DFT results

| crystal | space group | system | theory | remark | result | experiment |
|---|---|---|---|---|---|---|
| ZnSiAs2 | P-4m2 | - | Boltzmann equation in r2SCAN+rVV10 | - | ratio of coherence conductivity κ_c to total lattice thermal conductivity κ_L at 300 K (BTE with the r2SCAN functional) 0.16 %; κ_L,max/κ_L,min at 300 K (r2SCAN, BTE) 1.39; lattice contribution to the thermal conductivity along the least conducting axis at 300 K, calculated by solving the BTE with the r²SCAN functional 23.48 W m⁻¹ K⁻¹; mean phonon Γ/ω at 300 K (r2SCAN BTE) 0.50 %; lattice thermal conductivity (κ_xx + κ_yy + κ_zz)/3 at 300 K (r2SCAN, BTE) 29.60 W m⁻¹ K⁻¹ | ZnSiAs2 (I-42d): thermal conductivity 14 W/(m K) (300 K) |
| Ti2Ge3 | Cmce, No. 64 | - | DFT (r2SCAN) | - | K_0 117 GPa | - |
| AlInZnS4 | I-4, No. 82 | - | hybrid DFT (HSE06) | - | formation energy from the elements -0.97 eV/atom | - |
| Sc5TeS5 | C2/m | - | the Boltzmann equation for a metal (r2SCAN, scaled by Ziman's formula, with PBEsol's spin-orbit correction) | - | phonon-limited resistivity at 77 K from the Ziman formula (r2SCAN, including any spin-orbit correction) 7.56 μΩ-cm | - |
| BaAs2O6 | C2/c | - | DFT (r2SCAN) | - | shear modulus G 36 GPa; modulus of elasticity 93 GPa | - |
| Y2TeS | R3m, No. 160 | - | r2SCAN+rVV10 | - | bandwidth of hyperbolic dispersion 0.00 eV; chroma in the L*a*b* color space 28; L* 71; a* (CIE 1976 L*a*b*) 5; colour coordinate b* 27.4; solar absorptance of a flat surface 53 % | - |
| BeHCl | Cmc2_1, No. 36 | - | r2SCAN+rVV10 | - | mass density 1.78 g/cm^3; energy above the convex hull of competing phases 0 meV per atom; atomisation energy per atom 3.41 eV/atom | - |
| Mg2C3 | C2/m, No. 12 | - | MPB, on r2SCAN with the gap of HSE06 | - | min. pitch of two adjacent waveguides operating at 1550 nm 1285 nm | - |
| AuSi | Cmcm | - | DFT-PBEsol | - | net magnetization 0.00 Bohr magnetons per atom | - |
| SnHgSr | P6_3/mmc, No. 194 | - | r2SCAN+rVV10 | - | average volume per atom 30.0 Å^3/atom | - |
| AlBiTeO6 | P312, No. 149 | (0001) slab | DFT (r2SCAN) | - | VBM depth below vacuum 5.51 eV | - |
| PbCaBa | Pnma, No. 62 | - | hybrid DFT (HSE06) | - | calculated bandgap energy 0.60 eV | - |
| Hg2Sr3 | P4/mbm, No. 127 | - | DFT (r2SCAN) | - | width of the transparency window above the lowest plasmon 0.00 eV; bandwidth of hyperbolic dispersion 0.00 eV; chroma in the L*a*b* color space 6; L* 87; a* (CIE 1976 L*a*b*) 2; colour coordinate b* -5 | - |
| In2Zn5Te8 | I-4m2, No. 119 | - | r2SCAN+rVV10 | - | κ_ph,a (300 K, r2SCAN BTE) 4.58 W m⁻¹ K⁻¹; κ_L along b at 300 K (r2SCAN, phonon BTE) 4.58 W m⁻¹ K⁻¹; c-axis κ_lat at 300 K from first-principles Boltzmann transport (r²SCAN) 4.50 W m⁻¹ K⁻¹; phonon mean free path at 50% cumulative lattice thermal conductivity at 300 K (BTE, r2SCAN) 79.8 nm; direction-averaged phonon thermal conductivity of the isotopically pure crystal at 300 K from the Boltzmann transport equation with r2SCAN 4.64 W m⁻¹ K⁻¹; four-phonon scattering fraction for heat-carrying modes at 300 K from the Boltzmann transport equation with r2SCAN 13.8 % | - |
| GaAgGeS4 | P1, No. 1 | - | DFT (r2SCAN) | - | net magnetization 0.00 Bohr magnetons per atom | - |
| Mn2PbO6 | P-31m, No. 162 | temperature: 300, mass of: Pb, mass: 55.0 | Boltzmann equation in r2SCAN+U, with Pb's mass set to 55 | without scattering by spins | lattice thermal conductivity along the b axis at 300 K (BTE, r2SCAN+U) with the atomic mass of one element modified 25.88 W m⁻¹ K⁻¹; c-axis lattice thermal conductivity at 300 K from the Boltzmann transport equation in r2SCAN+U with the atomic mass of one element modified 18.89 W m⁻¹ K⁻¹ | - |
| MgAg2GeTe4 | I-4, No. 82 | - | r2SCAN+rVV10 | - | mass density 5.44 g/cm^3; energy above the convex hull of competing phases 26 meV per atom; atomisation energy per atom 3.07 eV/atom | - |
| Ba2TaNb4O9 | P4/mmm | - | DFT (r2SCAN) | - | formation energy from the elements -2.84 eV/atom | - |
| HgMgSi2P4 | I-4, No. 82 | - | G₀W₀@r2SCAN (with r2SCAN's spin-orbit coupling added) | - | calculated E_g^dir (G0W0+SOC) 2.34 eV; lowest direct bandgap relative to the fundamental bandgap (one-shot GW with spin-orbit interaction) 0.04 eV | - |
| In2AuLa5 | I4/mcm, No. 140 | - | DFT (r2SCAN) | - | formation energy from the elements -0.55 eV/atom | - |
| CrNbO4 | I41md | - | r2SCAN+U | - | average volume per atom 10.9 Å^3/atom | - |
| SnRb | I4_1/acd, No. 142 | - | DFT (r2SCAN) | - | κ_ph,a (300 K, r2SCAN BTE) 0.29 W m⁻¹ K⁻¹; κ_L along b at 300 K (r2SCAN, phonon BTE) 0.29 W m⁻¹ K⁻¹; c-axis κ_lat at 300 K from first-principles Boltzmann transport (r²SCAN) 0.28 W m⁻¹ K⁻¹; phonon mean free path at 50% cumulative lattice thermal conductivity at 300 K (BTE, r2SCAN) 12.5 nm; direction-averaged phonon thermal conductivity of the isotopically pure crystal at 300 K from the Boltzmann transport equation with r2SCAN 0.29 W m⁻¹ K⁻¹; four-phonon scattering fraction for heat-carrying modes at 300 K from the Boltzmann transport equation with r2SCAN 9.6 % | - |
| In2Y4O | I4/mmm, No. 139 | - | DFT (r2SCAN) | - | bandwidth of hyperbolic dispersion 0.00 eV; chroma in the L*a*b* color space 6; L* 73; a* (CIE 1976 L*a*b*) 6; colour coordinate b* 3; solar absorptance of a flat surface 48 % | - |
| BiSnPt2Ba | P2_1/m, No. 11 | - | Ziman's formula (on r2SCAN's electron-phonon coupling, with PBEsol's spin-orbit correction) | - | relative increase in electron-phonon resistivity with temperature at 300 K in r²SCAN (spin-orbit correction included, if any) 0.341 % per K | - |